DFT results

Ta4Nb2C3 in P31m, #157 | DFT (PBEsol) | formation enthalpy -0.63 eV/atom
Hf2NbAl in P4/mmm | MACE-MPA-0 (machine-learned potential) | formation enthalpy -0.24 eV/atom
VRhCo4 in F-43m | DFT (PBEsol) (remark: doubtful) | formation enthalpy -0.04 eV/atom
HfTiO6 in Pm | HSE06+D3(BJ) | formation enthalpy -2.31 eV/atom
Mg6Ga3SiGe2 in C2, #5 | DFT (PBEsol) | formation enthalpy -0.16 eV/atom
Mo3ZrSe8 in P-3m1 | DFT (PBEsol) (remark: doubtful: it includes the strain energy of another functional's geometry) | formation enthalpy -0.60 eV/atom
Mg5ZnS3Se3 in R3, #146 | DFT (PBEsol) | formation enthalpy -1.20 eV/atom
Cs2K2ZnBi2 in R-3m, #166 | SevenNet-0 (machine-learned potential) | formation enthalpy -0.33 eV/atom
TiTe3 in P2_1/m, #11 | HSE06+D3(BJ) | formation enthalpy -0.61 eV/atom
SrZrO3 in R3c, #161 | SCAN (remark: doubtful: it includes the strain energy of another functional's geometry) | formation enthalpy -3.68 eV/atom; vs experiment: SrZrO3 (orthorhombic perovskite, Pnma): formation enthalpy = -1768 kJ/mol (powder, 298.15 K, emf third-law analysis combined with binary oxide data)
HfCu3S4 in I-42m, #121 | r2SCAN+SOC (remark: doubtful: it includes the strain energy of another functional's geometry) | formation enthalpy -0.79 eV/atom
RbAuSeSO8 in P1, #1 | DFT (r2SCAN) | formation enthalpy -1.06 eV/atom
Ga2Al4Sb3As3 in Pmm2, #25 | DFT (r2SCAN) | formation enthalpy -0.37 eV/atom
SrSnAs in Cmcm, #63 | MS-B86bl (remark: doubtful: it includes the strain energy of another functional's geometry) | formation enthalpy -0.62 eV/atom
orthorhombic-I HfO2 | DFT (LDA) (remark: doubtful: it includes the strain energy of another functional's geometry) | formation enthalpy -4.11 eV/atom; vs experiment: HfO2 (phase not stated): formation enthalpy = -1146 kJ/mol
Ba4RhAsBr2 in P2/m, #10 | WC | formation enthalpy -1.46 eV/atom
AlHf4N4 in I4/m, #87 | DFT (r2SCAN) | formation enthalpy -1.41 eV/atom
La2YCl3 in C2/m, #12 | SevenNet-l3i5 (machine-learned potential) (remark: doubtful: it includes the strain energy of another functional's geometry) | formation enthalpy -1.48 eV/atom
AlBiSe2 in C2/c | hybrid DFT (HSE06) | formation enthalpy -0.66 eV/atom
Ta2Nb2CN in P3m1, #156 | PET-OMat-S (machine-learned potential) | formation enthalpy -0.70 eV/atom
Mg3Ir2RhAl3 in P-62m, #189 | r2SCAN+SOC | formation enthalpy -0.58 eV/atom
WMnO4 in Cmmm | AM05 (remark: doubtful: it includes the strain energy of another functional's geometry) | formation enthalpy -1.90 eV/atom; vs experiment: WMnO4 (P2/c): formation enthalpy = -1305.4 kJ/mol (298 K)
CaRhNiSi2 in I-4m2, #119 | AM05 | formation enthalpy -0.81 eV/atom
Al3PAs2 in Pmm2, #25 | DFT (r2SCAN) | formation enthalpy -0.67 eV/atom